According to HSE06, RbKS (No. 62) has a theoretical minimum vertical gap between the valence and conduction bands of 3.41 eV.
According to GW (G0W0 from r2SCAN), Tl8S3I2 (C2/m) has a theoretical band gap E_g of 1.74 eV.
At the r2SCAN level, Na2ZnSn3 (Pmc21) shows a ΔH_f of -0.21 eV per atom.
According to r2SCAN, L12 TaIr3 has a total magnetic moment per atom of 0.00 μ_B/atom.
At the r2SCAN level, CdSnGeAsP (No. 1) shows a ΔH_f of -0.05 eV per atom.
At the r2SCAN level, the (111) face of Tl-1212 TlSr2CaCu2O7 shows a surface energy γ of 1.11 J/m².
Measurements on CaLu2Te4 (rhombohedral) find a density of 6.42 g/cm³. At the r2SCAN+rVV10 level, CaLu2Te4 (No. 10) shows a crystal density of 6.49 g/cm³, an energy above the convex hull of competing phases of 12 meV/atom and an atomisation energy per atom of 4.70 eV per atom.
According to r2SCAN, SrAlSiN3 (P21) has a G-modulus of 102 GPa and a Young's modulus of 255 GPa.
Experiment gives MnWO4 (P2/c) a density of 7.1 g/cm³ (huebnerite). According to r2SCAN+U, wolframite-type MnWO4 has a crystal density of 7.22 g/cm³ and an energy above the convex hull of competing phases of -96 meV/atom.
At the r2SCAN+U+rVV10 level, wurtzite CoO shows an altermagnetic (AM) stabilisation energy ΔE = min(E_non-AM) − min(E_AM) of -35.8 meV per magnetic atom.
At the r2SCAN+rVV10 level, Y5Sn2Bi2 (No. 64) shows a crystal density of 7.00 g/cm³, an energy above the convex hull of competing phases of 8 meV/atom, an atomisation energy per atom of 4.74 eV per atom and a DOS at E_F of 0.59 per eV per atom.
According to r2SCAN, the (10-13) face of SnSiTe3 (No. 162) has a surface energy γ of 0.15 J/m².
At the r2SCAN level, Mn2Rh (I4/mmm) (remark: not an altermagnet) shows a spin polarisation of the current along its most favourable direction of 0.00 %, a max. AM spin splitting of 0.00 eV and an average altermagnetic spin splitting of 0.000 eV.
In the lab, Al2O3 (R-3c) shows a band gap of 8.8 eV. According to HSE06, α-Al2O3 (No. 167) has a theoretical minimum vertical gap between the valence and conduction bands of 8.16 eV.
According to r2SCAN, NaV2O5 (Pmmn) has a bulk elastic modulus of 59 GPa.
At the HSE06 level, FeCrTeO6 (No. 65) shows a theoretical minimum vertical gap between the valence and conduction bands of 3.01 eV and a theoretical band gap with SOC of 3.01 eV.